First-principles data

| formula | space group | case | theory | remark | result | measured |
|---|---|---|---|---|---|---|
| RuPb2 | I4/mcm | pressurized to 1.5 GPa | DFT-HSE06 | - | lowest zone-center optical phonon frequency (negative if imaginary) 63.47 1/cm | - |
| Ba2SrSnO | P4/mmm | - | DFT-PBEsol | - | cell volume per atom 29.8 Å³ per atom | - |
| Hf4TiS6Se4 | P3m1 | - | PBEsol+DMFT | - | largest paramagnetic-state d-shell local moment at long times 0.032 μ_B; largest instantaneous d-electron local moment 1.432 μ_B | - |
| BaSi2 | P4_332 | under uniaxial strain of +0.5% in the [001] direction | DFT-r2SCAN | without LO-TO splitting | highest Γ-point phonon frequency 350 1/cm | BaSi2 (orthorhombic, Pnma): highest zone-centre phonon 486 cm⁻¹ (film, Raman microscopy) |
| L11 PdPt | - | - | DFT-r2SCAN | - | formation enthalpy -0.05 eV/atom | - |
| Ga5AsSb4 | Cm | - | SOGGA | - | cell volume per atom 27.0 Å³ per atom | - |
| ordered Sn1.5Ge1.5Pb | R3m | - | DFT-PBEsol | - | cell volume per atom 31.7 Å³ per atom | - |
| InAl6P7 | R3m | - | PET-OMat-S+D3(BJ) (machine-learned potential) | without LO-TO splitting | highest Γ-point phonon frequency 479 1/cm | - |
| NaAgCaPbCl6 | R3 | - | PBEsol+D3(BJ) | - | mean electronic dielectric constant ε∞ 3.468; directionally averaged long-wavelength refractive index 1.862; refractive index difference ne − no -0.002 | - |
| Ti4InC2As | P-6m2 | - | r2SCAN+D3(BJ)-ATM | - | formation enthalpy -0.95 eV/atom | - |
| SiH3Br | Cmc2_1 | pressurized to 4 GPa | GW (G₀W₀@PBE) | - | calculated minimum direct energy gap 6.631 eV | - |
| Y2Fe4Si3Ge | Amm2 | biaxial ε∥ = -2.4%, (001) plane | MS1 | - | calculated Eg 0.00 eV | - |